Simulation summary

Calculations on a sheet of BN (space group P-6m2) (2 layers) with revPBE (remark: doubtful) yield an EA of 1.23 eV. As measured, BN (cubic, F-43m) has an electron affinity of -0.3 eV. With DFT-PBEsol, we obtain for the W$_{Nb}$ defect in NbMo$_{3}$N$_{4}$ (space group P-6m2) (substituted fraction x = 1/4) a unit cell dimension a of 2.853 angstrom, a cell parameter along the c axis of 11.33 angstrom, an average distance from the dopant site to its 6 nearest neighbors of 2.148 angstrom and a change in cell volume per atom of -0.403 %. Calculations on H$_{4}$NiPdS$_{2}$O$_{10}$ (space group P-1) with DFT-PBE yield a D$_{calc}$ of 3.265 g/cm^3, a ⟨d$_{NN}$⟩ of 1.382 angstrom, a unit cell dimension a of 5.030 angstrom, a unit-cell edge length b of 5.310 angstrom, a cell parameter along the c axis of 7.844 angstrom and a mean Ni–neighbor distance (6 nearest neighbors) of 2.081 angstrom. Calculations on TiSnTe$_{4}$ (space group P3m1) with PBE+D3(BJ) yield a unit cell dimension a of 3.927 angstrom and a cell parameter along the c axis of 12.79 angstrom. Calculations on Nb substituting for Mo (site 3 of 3) in Ta3Mo3Al2C4 (space group P3m1) (16.7% Nb) with rev-vdW-DF2 yield an average DOS within approximately ±0.4 eV of the Fermi level of 0.394 states/eV per atom. Calculations on Ga2Al2As3Sb (space group Pmm2) with DFT-PBEsol yield a volume per atom of 24.2 Å³ per atom. Calculations on a sheet of 1T-VTe$_{2}$ (1 ML) with vdW-DF-C09 yield a magnetic moment of 0.32 μ_B/atom. With RPBE+D3, we obtain for the neutral V$_{N}$ defect (site 3 of 8) in GeSi$_{5}$N$_{8}$ (space group Pm) (supercell size: 28 atoms) (remark: doubtful) a net spin magnetisation per cell of 0.499 μ_B and a largest on-site spin moment of 0.109 μ_B. Calculations on BAs (space group I-4m2) (-0.8% biaxial strain in the (001) plane) with GFN1-xTB (tight binding) yield a calculated largest E$_{g}$ near the Fermi energy of 1.036 eV and a calculated energy gap between occupied and unoccupied states of 1.036 eV. Experiment gives unstrained BAs (cubic (zinc blende), F-43m) a band gap of 1.82 eV (single crystal, 300 K, UV-visible absorption). Calculations on a sheet of WSeTe (space group P-3m1) (3 layers) with rVV10 yield a ⟨d$_{NN}$⟩ of 2.645 angstrom, a thickness between the outermost atoms of 17.29 angstrom and an average layer spacing d$_{avg}$ of 6.878 angstrom. With SevenNet-0 (machine-learned potential), we obtain for Pb$_{3}$Sn$_{3}$S$_{3}$TeSe$_{2}$ (space group Cm) a highest zone-center phonon frequency of the computed cell of 173.8 1/cm and an E$_{mix}$ (ref. PbSnSSe and PbSnSTe, both R3m) of 2.384 meV atom⁻¹. With DFT-PBE, we obtain for the (1 1 1) Mo surface (6.3 Å slab) an average DOS within approximately ±0.2 eV of the Fermi level of 1.068 states/eV per atom. With optB86b-vdW, we obtain for the (100) surface of BaFeCoAs2 (space group I-4m2) (3.9 Å film) (remark: doubtful) a work function Φ of 4.43 eV. With PBE0@PBE, we obtain for cubic GaN a calculated VBM–CBM gap of 3.68 eV. Measurements on it find a band gap of 3.3 eV (zincblende, 0 K, direct). With DFT-PBE, we obtain for the (1 0 0) YMnSi surface (space group P4/nmm) (9.7 Å slab) (remark: doubtful: it includes the strain energy of another functional's geometry) a specific surface energy of 1.76 J m⁻². With PET-OMAD-S (machine-learned potential), we obtain for Ga$_{3}$PAsSb (space group Cm) a VRH shear modulus G of 37.63 GPa and an E$_{Hill}$ of 93.74 GPa. With DFT-r2SCAN, we obtain for Ge substituting for Sb in Sb (space group C2/m) (under +0.75% of biaxial strain in the (11-20) plane, 12.5% Ge) (remark: doubtful) an average DOS within approximately ±0.4 eV of the Fermi level of 0.312 states/eV per atom. With DFT-PBEsol, we obtain for Li$_{5}$In$_{4}$ (space group P-3m1) a formation energy from the elements of -0.33 eV per atom. With DFT (LDA), we obtain for the (110) surface of AgCu (space group P4/nmm) (5.9 Å film) (remark: doubtful: it includes the strain energy of another functional's geometry) a specific surface energy of 1.50 J m⁻². Calculations on a sheet of α-PbO (space group P4/nmm) (1 layer) with rev-vdW-DF2 yield a cleavage energy E$_{cl}$ of 0.28 J m⁻². Calculations on the neutral Si$_{Sn}$ defect in Si$_{2}$GeSn (space group P-4m2) (supercell size: 32 atoms, reference: pure elements) with DFT-PBEsol yield an E$_{f}$ of -0.27 eV. With DFT-PBEsol, we obtain for Zr$_{3}$HfO$_{8}$ (space group Pmm2) a unit cell dimension a of 3.578 angstrom, a unit-cell edge length b of 7.155 angstrom and a cell parameter along the c axis of 5.165 angstrom. Calculations on the (11-20) surface of Pb3S2Se (space group P-3m1) (4.2 Å film) with DFT-HSE06 yield a calculated VBM–CBM gap of 2.33 eV. With optB86b-vdW, we obtain for the (1 0 0) TaMo$_{2}$ surface (space group Fmmm) (9.5 Å slab) (remark: doubtful: it includes the strain energy of another functional's geometry) a specific surface energy of 3.70 J m⁻².